Computed values

Within HSE06, CuHFCl (R3m, no. 160) is found to have a calculated band gap of 2.94 eV.

MoB2 (P63/mmc, no. 194) was studied in LDA (remark: doubtful: it includes the strain energy of another functional's geometry), where its formation energy equals -0.38 eV/atom. As measured, MoB2 (hexagonal, P6/mmm) has a formation enthalpy of -96.3 kJ/mol (298 K).

SrLi4CTe(11-20) (R3m, no. 160) (8.5-Å-thick slab) was studied in LDA (remark: doubtful: the cells may differ in a second way, such as a distortion that only some of them made, so their differences needn't come from the stated change), where its ionization potential equals 2.44 eV.

Within HSE06@PBE, wurtzite ZnSe(10-10) (7.0-Å-thick slab) is found to have a calculated smallest direct gap of 2.852 eV. As measured, bulk ZnSe (wurtzite, P63mc) has a band gap of 2.8 eV (300 K, direct).

A neutral Al-on-Sc antisite defect (Al_Sc) in ordered Sc0.25Al0.75N (Pm-3m, no. 221) (periodic cell with 32 atoms) was studied in HSE06, where its calculated widest gap near the Fermi level equals 3.851 eV and its calculated gap between filled and empty levels equals 3.851 eV.

Within PBE+D3(BJ), Hf2ZrS6 (R-3, no. 148) is found to have a volume of 21.6 Å³/atom.

ordered TiGa0.5Al0.5(110) (Pmmm, no. 47) (4.6-Å-thick slab) was studied in PBE, where its mean distance to the nearest neighbour equals 2.751 Å, its distance between the film's outermost nuclei equals 2.472 Å and its shortest distance between two atoms equals 2.693 Å.

Within LDA, the (11-20) surface of AgCrSeTe (R3m) (5.6 Å film) is found to have a surface energy of 0.61 J/m2.

Within r2SCAN+D3(BJ), a nanosheet of LiAuI4 (P21/c, no. 14) (2-layer) is found to have an electron affinity of 5.52 eV.

Zn3GaAlN4 (Cc, no. 9) was studied in LDA, where its calculated band gap equals 0.94 eV.

A neutral P-on-As antisite (site 3 of 3) in Ga8PAs6Sb (Pmm2) (32-atom cell, from the pure elements) was studied in PBEsol, where its formation energy equals -0.09 eV.

MgAl (Pmma, no. 51) was studied in PBEsol, where its density of states within about 0.4 eV of the Fermi level equals 0.398 states/eV per atom, its highest zone-centre vibration of the computed cell equals 307.4 cm⁻¹ and its energy of mixing from Mg and Al in the P63/mmc structure equals 0.870 meV/atom.

A neutral N monovacancy (V_N) (site 4 of 4) in GeSi2N4 (P21/m, no. 11) (periodic cell with 28 atoms) was studied in PBE (remark: doubtful), where its net spin moment of the cell equals 0.083 μB and its largest spin moment on one atom equals 0.008 μB.

Within optB88-vdW, a sheet of 1T-PtSe2 (P-3m1) (3 layers) is found to have a calculated band gap of 0.18 eV. As measured, PtSe2 (P-3m1) has a band gap of 0.2 eV (film, 4 layers, 77 K, scanning tunnelling spectroscopy).

Within PBE+D3(BJ), a sheet of BiSbTe3 (R3m) (2 layers) (remark: doubtful) is found to have an ionization potential of 4.83 eV.

Within PBE, a neutral Mg vacancy in rock-salt MgSe (Fm-3m) (54-atom cell) (remark: doubtful) is found to have a net spin moment of the cell of 0.119 μB and a largest spin moment on one atom of 0.006 μB.

Within PBE, PtNiSi2 (Pmn21, no. 31) is found to have a formation energy of -0.57 eV/atom.

An As substitutional on S (As_S) in orthorhombic SiS2 (1 out of 24) was studied in PBE+D3 (remark: doubtful: it includes the strain energy of another functional's geometry), where its substitution energy equals 2.12 eV.

Bi2Se2S (Pnma, no. 62) was studied in r2SCAN, where its highest zone-centre vibration of the computed cell equals 260.6 cm⁻¹.

ordered AlP0.8As0.2 (R3m, no. 160) was studied in LAK, where its electron effective mass equals 0.35 m_e.

Al3BN4 (P-42m, no. 111) (biaxially strained by +2.4% in the (001) plane) was studied in PBEsol, where its lattice constant a equals 4.296 Å and its lattice constant c equals 4.091 Å.

Within PBEsol, a Cd substitutional on Ga (Cd_Ga) in Pd5GaAs (P4/mmm, no. 123) (1 out of 4) is found to have a substitution energy of 0.82 eV.

A neutral Se-on-Te antisite defect (Se_Te) (next to 2 Cd and 4 Mg) in ordered Mg0.5Cd0.5Se0.25Te0.75 (Pmmm, no. 47) (relative to the pure elements, supercell of 32 atoms) was studied in PBEsol, where its formation energy equals -0.44 eV.

Within HSEsol, the (11-20) surface of PbSnSeTe (R3m) (6.6 Å film) is found to have an electron affinity of 4.02 eV.